First-principles data

VAsO5 (P-1), (001) in-plane biaxial strain of +2%; vdW-DF2; cell volume per atom 16.3 Å³ per atom [measured: unstrained VAsO5 (P21/c): volume = 11.92 Å³/atom (298 K, diffraction)]
AlGaNAs (P3m1); PBE; cell volume per atom 17.1 Å³ per atom
ordered Cd0.4Hg0.6Se0.6Te0.4 (R3m); PBEsol; cell volume per atom 31.0 Å³ per atom
BaZnF4 (Cmc21), +0.5% uniaxial strain along [100]; PBEsol; cell volume per atom 14.8 Å³ per atom [measured: unstrained BaZnF4 (Cmc21): volume = 14.79 Å³/atom (50 K, diffraction)]
NbOCl3 (P4_2/mnm), external pressure of 1.5 GPa; PET-OMAD-S+D3(BJ) (machine-learned potential); cell volume per atom 20.1 Å³ per atom [measured: NbOCl3 (P42/mnm) at ambient pressure: volume = 23.40 Å³/atom (diffraction)]
TiPbO3 (Amm2), (001) in-plane biaxial strain of +0.75%; SevenNet-l3i5 (machine-learned potential); cell volume per atom 13.2 Å³ per atom [measured: unstrained TiPbO3 (P4mm): volume = 12.63 Å³/atom (diffraction)]
ordered MnS0.5Te0.5 (R-3m); PBEsol; cell volume per atom 18.0 Å³ per atom
Si2N2O (Cmc21), +2% biaxial strain in the (001) plane; LDA; cell volume per atom 12.1 Å³ per atom [measured: unstrained Si2N2O (Cmc21): volume = 11.81 Å³/atom (diffraction)]
TiCaS3 (P4mm); SevenNet-0 (machine-learned potential); cell volume per atom 23.8 Å³ per atom
BaSrTi2O6 (Amm2), -1.5% uniaxial strain along [001]; rigid-ion Morse (force field) (remark: doubtful); cell volume per atom 12.4 Å³ per atom
MnCdTe2 (Cm), (001) in-plane biaxial strain of -0.75%; CHGNet 0.3.0 (machine-learned potential); cell volume per atom 34.0 Å³ per atom
PbTi2SiO8 (P3m1), at 1 GPa; LDA; cell volume per atom 23.1 Å³ per atom
ScB3P4 (R3m), at 3 GPa; GFN1-xTB (tight binding); cell volume per atom 13.4 Å³ per atom
Mg4Pd (Ccce); PBE; cell volume per atom 22.4 Å³ per atom
SnZrPb2O6 (P4mm), (110) in-plane biaxial strain of -1%; PET-MAD-S 1.6 (machine-learned potential); cell volume per atom 14.0 Å³ per atom
Ni6Ge2P (P-62m), (0001) in-plane biaxial strain of +1%; PBEsol; cell volume per atom 11.4 Å³ per atom
zinc-blende GaN, (001) in-plane biaxial strain of +3%; r²SCAN; cell volume per atom 11.7 Å³ per atom [measured: unstrained GaN (P63mc): volume = 11.52 Å³/atom (diffraction)]
Pb4Sn3Se7 (R-3m), -2% biaxial strain in the (0001) plane; MACE-MPA-0 (machine-learned potential); cell volume per atom 28.6 Å³ per atom
ordered CdS0.25Se0.25Te0.5 (P2/m); PET-MAD-S 1.6 (machine-learned potential); cell volume per atom 24.8 Å³ per atom
ordered WTiS0.5Se3.5 (Pm); GFN1-xTB (tight binding); cell volume per atom 18.5 Å³ per atom
Ge3SiO8 (C2/m), -2.4% uniaxial strain along [001]; rev-vdW-DF2; cell volume per atom 9.1 Å³ per atom
ordered In0.25Ga0.25Al0.5Sb (R3m); SevenNet-l3i5 (machine-learned potential); cell volume per atom 31.6 Å³ per atom
Pt2PbO3 (Cmmm); r²SCAN; cell volume per atom 15.4 Å³ per atom
AlZnNi6C2 (P4/mmm); MACE-MPA-0 (machine-learned potential); cell volume per atom 10.6 Å³ per atom